DFT results

With r2SCAN+U, we obtain for Na4Ti2Ta2O11 (R-3m) a volume per atom of 13.0 Å³ per atom.
With r²SCAN, we obtain for hexagonal Ti4Co3Ni9 (P63/mmc, No. 194) a volume per atom of 11.5 Å³ per atom.
Calculations on triclinic FeTcO3 (P-1, No. 2) with r2SCAN+U yield a volume per atom of 10.9 Å³ per atom.
With r2SCAN+D4, we obtain for monoclinic (C2H6O)2(Br2) (C2/m, No. 12) a volume per atom of 11.5 Å³ per atom.
Calculations on TaGe2 (P6222) with r²SCAN yield a volume per atom of 16.0 Å³ per atom. Experimentally, TaGe2 (P6222) has a volume of 15.79 Å³/atom (diffraction).
With GGA-PBE, we obtain for orthorhombic KBaSb (Pnma, No. 62) a volume per atom of 43.8 Å³ per atom.
With r²SCAN, we obtain for cubic MnGa4 (Im-3m, No. 229) a volume per atom of 17.3 Å³ per atom.
Calculations on monoclinic NaSbS2 with r²SCAN yield a volume per atom of 24.4 Å³ per atom. Experiment gives NaSbS2 (P-1) a volume of 23.95 Å³/atom (diffraction).
With r²SCAN, we obtain for LiIrPtGa4 (P4/mmm) a volume per atom of 15.3 Å³ per atom.
Calculations on orthorhombic Cs2ZnSi2P4 (C222, No. 21) with r2SCAN+rVV10 yield a volume per atom of 24.1 Å³ per atom.
With r²SCAN, we obtain for cubic ZrCoNiGa (F-43m, No. 216) a volume per atom of 14.1 Å³ per atom.
With GGA-PBE, we obtain for Rb3PdH3 (P4/mmm) a volume per atom of 26.0 Å³ per atom.
With r²SCAN, we obtain for tetragonal LaMgBeH7 (P41, No. 76) a volume per atom of 9.1 Å³ per atom.
Calculations on cubic TaRe (Pm-3m, No. 221) with r²SCAN yield a volume per atom of 16.2 Å³ per atom.
Calculations on tetragonal RhPdAl2 (P4/mmm, No. 123) with r²SCAN yield a volume per atom of 13.7 Å³ per atom.
Calculations on orthorhombic Na5AgO4 (Cmcm, No. 63) with GGA-PBE yield a volume per atom of 15.9 Å³ per atom.
Calculations on orthorhombic NaAgSe (Fddd, No. 70) (treated as non-magnetic) with r2SCAN+rVV10 yield a volume per atom of 25.6 Å³ per atom.
With GGA-PBE, we obtain for CoInO3 (Pnma) a volume per atom of 10.1 Å³ per atom.
Calculations on monoclinic NaCrH4 (C2/c, No. 15) with r²SCAN yield a volume per atom of 9.6 Å³ per atom.
With r²SCAN, we obtain for tetragonal CaIn2Te4 (I-42m, No. 121) a volume per atom of 40.0 Å³ per atom.
Calculations on Rb3Pd2Sc3Se10 (Cm) with r2SCAN+rVV10 yield a volume per atom of 28.4 Å³ per atom.
With r²SCAN, we obtain for AgF3 (Fd-3m) a volume per atom of 21.1 Å³ per atom.
With r²SCAN, we obtain for orthorhombic Ba2CdO3 (Pnma, No. 62) a volume per atom of 18.9 Å³ per atom.
Calculations on rhombohedral Mg2NBr (R-3m, No. 166) with r²SCAN yield a volume per atom of 15.2 Å³ per atom.